Simulation summary

Compound	Functional	Remark	Result	measured
argyrodite-type Ag₇AsS₆	BLYP	it relaxed far from the starting structure	volume 29.3 Å^3/atom	volume 20.52 Å³/atom (diffraction)
manganese(II) titanate-I	RPBE	-	highest zone-center phonon frequency with LO-TO splitting 658 1/cm	-